Calculated properties

With DFT-r2SCAN, we obtain for cubic Na$_{2}$O [Fm-3m] (ISPIN = 1) a volume per atom of 13.8 Å³ per atom. Experiment gives Na2O (Fm-3m) a volume of 14.25 Å³/atom (diffraction).

With DFT-r2SCAN, we obtain for hexagonal ScGaO$_{3}$ [P6$_{3}$/mmc] a volume per atom of 11.0 Å³ per atom.

With DFT-r2SCAN, we obtain for half-Heusler MnCoSb a maximum local magnetic moment of 3.68 Bohr magnetons, a spontaneous magnetization of 0.73 T, a magnitude of the spin polarization at the Fermi level of 68 % and an energy gain of the FM state over the most stable alternative spin configuration of 9 meV per magnetic atom. In experiments on it, the saturation moment per atom is 1.33 μB (C1b).

With DFT-r2SCAN, we obtain for cubic Th$_{2}$C [Fd-3m] (ISPIN = 1) a density ρ of 10.45 g cm⁻³, a cohesive energy per atom of 6.75 eV per atom and a DOS at the Fermi level of 0.988 per eV per atom.

With PBEsol+DMFT at 600 K with a fixed double counting, paramagnetic, we obtain for orthorhombic NdNiC$_{2}$ [Amm2] (remark: 4f levels left out; 4f moments left out) a DMFT gap in the paramagnetic phase of 0.0 eV, a m*/m$_{band}$ (DMFT) of 1.07, a coefficient of the T-linear electronic heat capacity per formula unit in DMFT of 4.8 mJ/(mol K²), a largest DMFT instantaneous local moment m$_{inst}$ along the spin quantisation axis of 1.06 Bohr magnetons and a largest long-lived local moment along one axis in paramagnetic DMFT of 0.03 Bohr magnetons.

With DFT-r2SCAN, we obtain for a (110)-oriented surface of tetragonal AlTiNbO$_{6}$ [P4$_{2}$nm] a surface energy σ of 1.06 J/m^2.

With DFT-r2SCAN, we obtain for CuAu-ordered GaAlAs2 [P-4m2] a modulus of rigidity of 46 GPa and a tensile modulus of 115 GPa.

With DFT-r2SCAN, we obtain for tetragonal LiTiO$_{2}$ [I4$_{1}$/amd] a total magnetic moment per atom of 0.00 μ_B/atom.

Calculations on Y5ScN6 [C2/m] with DFT-HSE06 yield a computed direct band gap of 1.56 eV.

Calculations on monoclinic Cs$_{2}$Na$_{2}$B$_{10}$O$_{17}$ [C2/c] with r2SCAN+rVV10 yield a density ρ of 3.10 g cm⁻³, an E$_{compound}$ − E$_{competing}$ phases of -6 meV per atom and a cohesive energy per atom of 6.32 eV per atom.

With r2SCAN+U+rVV10, we obtain for K2Cu(SeO4)2·6H2O [P21/c] (remark: the magnetic order is undecided) a total magnetic moment per atom of 0.03 μ_B/atom.

Calculations on BaCaMgAs2 [Cmc21] with diffusion Monte Carlo on cohesion (with LDA's fixed nodes, against r2SCAN+rVV10) yield a change in cohesive energy on going from DFT to diffusion QMC of -0.31 eV per atom.

With r2SCAN+U, we obtain for monoclinic CaCoSi$_{2}$O$_{6}$ [C2/c] a modulus of rigidity of 64 GPa and a tensile modulus of 163 GPa.

With DFT-r2SCAN, we obtain for orthorhombic V$_{3}$AsN [Cmcm] a B$_{0}$ of 159 GPa.

Calculations on HfTaC2 [R-3m] (compare: mixture) with DFT (LDA) yield a LDA-calculated energy gap of 0.00 eV.

With DFT-r2SCAN, we obtain for tetragonal Pd$_{4}$Zn$_{3}$Al [I4/mmm] a total magnetic moment per atom of 0.00 μ_B/atom.

With the RPA on the spins' coupling (on r2SCAN+U's orbitals), we obtain for rhombohedral CaMnSe$_{2}$ [R-3m] (remark: too small to rank the orders) an E$_{AFM}$ − E$_{FM}$ (RPA) of 1 meV per magnetic atom.

With DFT-r2SCAN, we obtain for a (010)-oriented surface of orthorhombic MnGaB [Cmmm] a work function Φ of 4.48 eV.

Calculations on Mn7Fe [Fm-3m] with DFT-r2SCAN yield a volume per atom of 13.5 Å³ per atom.

With G₀W₀@HSE06, we obtain for rhombohedral Y$_{3}$VO$_{6}$ [R-3] a spin-conserving E$_{g}$^dir (G0W0/HSE06) of 3.76 eV, an exchange splitting of the conduction band minimum from G0W0 on top of HSE06 of 0.91 eV, an E$_{g}$ (G0W0/HSE06) of 3.74 eV and an exchange splitting of the valence band maximum from G0W0 on top of HSE06 of 2.58 eV.

Calculations on popovite (Cu$_{5}$O$_{2}$(AsO$_{4}$)$_{2}$) with PBEsol+DMFT at 600 K yield a share of the density of states projected onto magnetic ions at the poorer gap edge in dynamical mean-field theory (0 if there is no gap or a wide band sets it) of 53 %.

With the RPA on formation and cohesion (on r2SCAN's orbitals), we obtain for β-Bi$_{2}$O$_{3}$ a cohesive energy E$_{coh}$ from ACFDT-RPA of 3.77 eV per atom and a RPA formation energy of -1.29 eV per atom. Measurements on Bi2O3 (P21/c) find a formation enthalpy of -138 kcal/mol (298 K). Measurements on Bi2O3 (monoclinic, P21/c) find a cohesive energy of 3.573 eV per atom (0 K).

Calculations on a (110)-oriented surface of half-Heusler MgNiSb [F-43m] (ISPIN = 1) with DFT-r2SCAN yield a work function Φ of 4.26 eV.

Calculations on a (110)-oriented surface of orthorhombic MnSc$_{2}$Se$_{2}$S$_{2}$ [Imma] with DFT-r2SCAN (remark: may be polar) yield a surface energy σ of 0.69 J/m^2.

Calculations on a (3-1-21)-oriented surface of rhombohedral Pd$_{3}$S$_{8}$ [R-3] with DFT-r2SCAN yield a surface energy σ of 0.44 J/m^2.

Calculations on monoclinic Mg$_{2}$Cd$_{3}$TeS$_{4}$ [P2$_{1}$] with DFT-r2SCAN yield a total magnetic moment per atom of 0.00 μ_B/atom.

Calculations on SiTeS [P-1] with r2SCAN+rVV10 yield a volume per atom of 29.9 Å³ per atom.

With DFT-PBEsol, we obtain for the (114) surface of MnPd3Zn12 [P4/mmm] a work function Φ of 4.69 eV.

Calculations on Zr2Ir [I4/mcm] with DFT-r2SCAN yield a modulus of rigidity of 34 GPa and a tensile modulus of 93 GPa.

With G₀W₀@HSE06, we obtain for Al(IO3)3 [P63] a minimum direct G0W0 band gap (HSE06 starting point) of 6.32 eV and a G0W0 offset of the lowest direct gap above the band gap (HSE06 starting point) of 0.08 eV.

With diffusion Monte Carlo on cohesion (with LDA's fixed nodes), we obtain for triclinic LiC$_{5}$H$_{3}$O$_{4}$N$_{2}$·H$_{2}$O [P1] a diffusion Monte Carlo cohesive energy of 4.98 eV per atom.

With HSE06 with spin-orbit coupling, we obtain for hexagonal CaHgSn [P6$_{3}$mc] a computed bandgap energy of 0.00 eV.